Calculated properties

Q: What does DFT (r2SCAN) give for substitutional tellurium on the selenium site (site 2 of 4) in Cd5MgSe6 [R3] (1/12 substitution)?
A: The a-axis length is 7.522 angstrom, the unit-cell parameter c is 21.26 angstrom, the mean distance between the dopant and its 4 nearest neighbours is 2.801 angstrom and the per-atom volume change ΔV/V0 is 1.717 %.

Q: What does hybrid DFT (HSE06) give for CdCaBaAs2 [Cmc2_1]?
A: The a-axis length is 4.463 angstrom, the b-axis lattice constant is 17.83 angstrom, the unit-cell parameter c is 7.173 angstrom, the mass density is 5.116 g/cc, the average nearest-neighbor distance is 2.892 angstrom and the minimum nearest-neighbour distance is 2.696 angstrom.

Task: estimate the DFT (r2SCAN) result for Al3NiSr3Ge2 [P31m].
Answer: a-axis length 7.205 angstrom and unit-cell parameter c 4.520 angstrom

Task: estimate the DFT-PBEsol result for Ca substituting for Ti in Ti2InN [P63/mmc] (1 in 16).
Answer: a-axis length 3.095 angstrom, unit-cell parameter c 13.90 angstrom, mean distance between the dopant and its 3 nearest neighbours 2.302 angstrom and per-atom volume change ΔV/V0 2.885 %

Task: estimate the DFT (r2SCAN) result for CuIr [Pmmn].
Answer: a-axis length 2.682 angstrom, b-axis lattice constant 4.358 angstrom, unit-cell parameter c 4.515 angstrom, mass density 16.09 g/cc, average nearest-neighbor distance 2.616 angstrom and average distance between Cu and its 12 nearest neighbours 2.653 angstrom

Task: estimate the DFT (r2SCAN) result for substitutional copper on the palladium site in Ni4PdCo3 [Pmm2] (1/4 substitution).
Answer: a-axis length 2.491 angstrom, b-axis lattice constant 3.526 angstrom, unit-cell parameter c 10.10 angstrom, mean distance between the dopant and its 12 nearest neighbours 2.546 angstrom and per-atom volume change ΔV/V0 -1.137 %

Q: What does DFT (r2SCAN) give for Te substituting for Sb (next to 5 In and 1 Sb) in In3AsSb2 [Cm] (1 in 8)?
A: The a-axis length is 6.308 angstrom, the b-axis lattice constant is 5.811 angstrom, the unit-cell parameter c is 17.62 angstrom, the mean distance between the dopant and its 6 nearest neighbours is 3.123 angstrom and the per-atom volume change ΔV/V0 is -0.935 %.

Task: estimate the DFT (r2SCAN) result for Ga4AlN2P3 [R3m].
Answer: a-axis length 3.600 angstrom and unit-cell parameter c 44.19 angstrom

Q: What does DFT (r2SCAN) give for TiZrHf2N4 [R-3m]?
A: The a-axis length is 3.169 angstrom, the unit-cell parameter c is 30.99 angstrom, the mass density is 10.20 g/cc, the average nearest-neighbor distance is 2.226 angstrom and the minimum nearest-neighbour distance is 2.195 angstrom.

Task: estimate the DFT (r2SCAN) result for substitutional hafnium on the zirconium site (site 1 of 2) in TiZr4C5 [C2/m] (1/12 substitution).
Answer: a-axis length 5.685 angstrom, b-axis lattice constant 3.282 angstrom, unit-cell parameter c 13.49 angstrom, mean distance between the dopant and its 6 nearest neighbours 2.320 angstrom and per-atom volume change ΔV/V0 -0.311 %

Q: What does DFT (r2SCAN) give for substitutional cadmium on the gold site in AuIr2Sc4 [R-3m] (1/4 substitution)?
A: The a-axis length is 4.605 angstrom, the unit-cell parameter c is 22.15 angstrom, the mean distance between the dopant and its 14 nearest neighbours is 3.033 angstrom and the per-atom volume change ΔV/V0 is 0.699 %.

Task: estimate the hybrid DFT (HSE06) result for P substituting for O in Sr2Bi2O2S3 [C2/m] (1 in 6).
Answer: a-axis length 13.19 angstrom, b-axis lattice constant 3.981 angstrom, unit-cell parameter c 10.34 angstrom, average nearest-neighbor distance at the doped site 2.497 angstrom and per-atom volume change ΔV/V0 6.708 %

Q: What does DFT-PBEsol give for substitutional barium on the lanthanum site in CuLaO3 [Ama2] (1/6 substitution)?
A: The a-axis length is 5.394 angstrom, the b-axis lattice constant is 12.76 angstrom, the unit-cell parameter c is 4.062 angstrom, the mean distance between the dopant and its 8 nearest neighbours is 2.656 angstrom and the per-atom volume change ΔV/V0 is 2.609 %.

Task: estimate the DFT (r2SCAN) result for substitutional germanium on the ruthenium site in Ru2B3 [P6_3/mmc] (1/16 substitution).
Answer: a-axis length 2.916 angstrom, unit-cell parameter c 12.79 angstrom, mean distance between the dopant and its 7 nearest neighbours 2.247 angstrom and per-atom volume change ΔV/V0 0.673 %

Task: estimate the hybrid DFT (HSE06) result for HgZn4STe4 [R3m].
Answer: a-axis length 4.308 angstrom, unit-cell parameter c 52.89 angstrom, mass density 5.887 g/cc, average nearest-neighbor distance 2.589 angstrom and minimum nearest-neighbour distance 2.343 angstrom

In experiments on SnNi2Ce2 (Immm), a = 4.381, b = 5.728, c = 8.57 Å (orthorhombic W2CoB2-type, 300 K, powder X-ray diffraction, on the paper's own axes).
Task: estimate the DFT-PBEsol result for SnNi2Ce2 [Immm].
Answer: a-axis length 4.386 angstrom, b-axis lattice constant 5.764 angstrom, unit-cell parameter c 7.711 angstrom, mass density 8.796 g/cc, average nearest-neighbor distance 2.681 angstrom and minimum nearest-neighbour distance 2.474 angstrom

Q: What does r²SCAN+D3(BJ) give for substitutional germanium on the molybdenum site in 3R-moly disulfide [R3m] (1/16 substitution)?
A: The a-axis length is 3.199 angstrom, the unit-cell parameter c is 18.27 angstrom, the mean distance between the dopant and its 6 nearest neighbours is 2.425 angstrom and the per-atom volume change ΔV/V0 is 0.823 %.

Task: estimate the DFT (r2SCAN) result for Si substituting for Al in Ti2Pd9Al [P4/mmm] (1 in 4).
Answer: a-axis length 3.886 angstrom, unit-cell parameter c 11.65 angstrom, mean distance between the dopant and its 12 nearest neighbours 2.722 angstrom and per-atom volume change ΔV/V0 -0.059 %

Task: estimate the DFT (r2SCAN) result for Mn substituting for Co in CaCoSb2 [P4/nmm] (1 in 8).
Answer: a-axis length 4.335 angstrom, unit-cell parameter c 10.18 angstrom, mean distance between the dopant and its 4 nearest neighbours 2.674 angstrom and per-atom volume change ΔV/V0 1.847 %

Q: What does r²SCAN+rVV10 give for CdI2-type silicon(IV) sulfide [P-3m1]?
A: The a-axis length is 3.281 angstrom and the unit-cell parameter c is 5.890 angstrom.

Task: estimate the DFT (r2SCAN) result for substitutional sodium on the tin site in SnTi3 [Pm-3m] (1/8 substitution).
Answer: a-axis length 4.159 angstrom, mean distance between the dopant and its 12 nearest neighbours 2.998 angstrom and per-atom volume change ΔV/V0 0.307 %

As measured, Pd (Fm-3m) has a = 3.89 Å (cubic).
Q: What does DFT (r2SCAN) give for fcc palladium?
A: The a-axis length is 3.909 angstrom.

In the lab, Ge2As2Te5 (P-3m1) shows a = 4.084, c = 17.01 Å (trigonal).
Q: What does r²SCAN+rVV10 give for Ge2As2Te5 [P-3m1]?
A: The a-axis length is 4.113 angstrom and the unit-cell parameter c is 16.88 angstrom.

Task: estimate the DFT (r2SCAN) result for substitutional strontium on the scandium site in Sc2Ba2O5 [P4/mmm] (1/8 substitution).
Answer: a-axis length 4.191 angstrom, unit-cell parameter c 8.442 angstrom, mean distance between the dopant and its 5 nearest neighbours 2.393 angstrom and per-atom volume change ΔV/V0 4.529 %